Calculated properties

formula & space group & case & experimental value & theory & remark & result \\
\hline
K2PdC2 & P-3m1 & - & - & GGA-PBEsol & doubtful & κl,avg (300 K) 6.025 W/m·K; c-axis lattice thermal conductivity at 300 K 14.40 W/m·K; direction-averaged lattice contribution to the thermal conductivity at 300 K with every element isotopically pure 6.175 W/m·K \\
wurtzite zinc monosulfide & P63mc & - & - & PET-OMAD-S (machine-learned potential) & - & total energy per atom referenced to the zinc-blende (B3) structure 2.23 meV per atom \\
InAuCuSb & P3m1 & - & - & GGA-PBEsol & - & density of states within about 0.2 eV of the Fermi energy 0.309 states/eV per atom; Fermi velocity averaged over the Fermi surface 9.982 10⁵ m/s; shear modulus (VRH average) 33.24 GPa; Young's modulus (Voigt–Reuss–Hill average) 89.26 GPa; elastic stiffness constant C11 126.3 GPa; elastic stiffness constant C12 83.23 GPa \\
rock-salt tantalum(IV) carbide & - & +1.6% biaxial strain in the (001) plane, other dimensions held & unstrained TaC (Fm-3m): resistivity = 25 μΩ cm (298 K), electron–phonon coupling constant = 0.62; unstrained TaC (fcc, Fm-3m): resistivity = 30 μΩ cm (pyrolytic deposit) & r²SCAN & - & lowest optical phonon frequency at Γ (imaginary shown as negative) 486.4 cm^-1; phonon-limited basal-plane resistivity at 300 K 29.22 μΩ·cm; phonon contribution to the c-axis resistivity at 300 K 21.42 μΩ·cm; e-ph coupling constant 1.207; 300 K electron mean free path 2.838 nm \\
hexagonal vanadium diboride & - & - & - & GGA-PBE & - & in-plane ρλ product 7.620 10⁻¹⁶ Ω m²; bulk resistivity × MFP, c direction 6.418 10⁻¹⁶ Ω m² \\
rhombohedral BaTiO3 & R3m & +3% uniaxial strain along [0001], other dimensions held & - & DFT-LDA & - & E(ε) − E(0) 8.572 meV per atom; uniaxial stress (+ tensile, − compressive) 7.409 GPa \\
Li2CaGeO4 & I-42m & +4.5% biaxial strain in the (001) plane & unstrained Li2CaGeO4 (I-42m): volume = 10.89 Å³/atom (diffraction) & rigid-ion Morse (force field) & - & volume per atom 11.4 Å3/atom \\
LiAg2Al & Fm-3m & - & - & GGA-PBEsol & - & compression modulus 87 GPa \\
ZrTi2NbN4 & P4mm & - & - & revPBE & - & volume per atom 10.8 Å3/atom \\
ordered Mo0.5W0.5C & P-3m1 & - & - & GGA-PBEsol & - & ρ 12.23 g cm⁻³; mean nearest-neighbor separation 2.193 Å; a 2.892 Å; c-axis lattice parameter 5.696 Å; mean distance between the tungsten site and the 6 closest atoms 2.192 Å \\
rock-salt lanthanum monoantimonide & - & - & - & DFT-LDA & - & Fermi velocity averaged over the Fermi surface 5.967 10⁵ m/s \\
rutile germanium(IV) oxide & P42/mnm & +0.5% biaxial strain in the (001) plane & unstrained GeO2 (P42/mnm): volume = 9.22 Å³/atom (diffraction) & GGA-PBEsol & - & volume per atom 9.5 Å3/atom \\